DFT (r2SCAN) gives Sc₄Sb₂N₃ (P3̄m1) a mean atomic volume of 16.6 Å^3/atom.
r²SCAN+U gives MnCoO₄ (C2/c) a mean atomic volume of 10.6 Å^3/atom.
r²SCAN+rVV10 gives VO₂(OH)·H₂O (Pc) a mean atomic volume of 8.3 Å^3/atom.
r²SCANh gives PbCu16In8B7HSe31 (P1) a mean atomic volume of 20.7 Å^3/atom.
DFT (r2SCAN) gives Ga₂P₃N₇ (P2₁2₁2) a mean atomic volume of 10.6 Å^3/atom.
DFT (r2SCAN) gives BiSr₃NaSe₂ (C2) a mean atomic volume of 32.0 Å^3/atom.
DFT (r2SCAN) predicts that Ga₂Pt₃La (P6/mmm) has a mean atomic volume of 18.3 Å^3/atom.
hybrid DFT (HSE06) gives B₂C₃N₆ (R3̄c) a mean atomic volume of 21.1 Å^3/atom.
DFT (r2SCAN) predicts that Sn₈Ga₇Ti₂₀ (Pmma) has a mean atomic volume of 17.6 Å^3/atom.
DFT (r2SCAN) predicts that Re₂ZnN₄ (P6₃/mmc) has a mean atomic volume of 11.2 Å^3/atom.
Experimentally, BaRh2B2 (I4/mmm) has a volume of 17.24 Å³/atom (diffraction). DFT (r2SCAN) gives BaRh2B2 (Fddd) a mean atomic volume of 16.0 Å^3/atom.
DFT (r2SCAN) gives ZnSr₂O₂Cl₂ (I4/mmm) a mean atomic volume of 18.0 Å^3/atom.
r²SCAN+D4 predicts that hafnium dichloride (P6₃/mmc) has a mean atomic volume of 21.2 Å^3/atom.
r²SCAN+U gives CrGa₃O₆ (P2₁/m) a mean atomic volume of 10.5 Å^3/atom.
r²SCAN+rVV10 predicts that Cs4PdTe2Cl2 (Cmmm) has a mean atomic volume of 36.3 Å^3/atom.
DFT (r2SCAN) predicts that Be8Ge8BiP15 (P1) has a mean atomic volume of 18.0 Å^3/atom.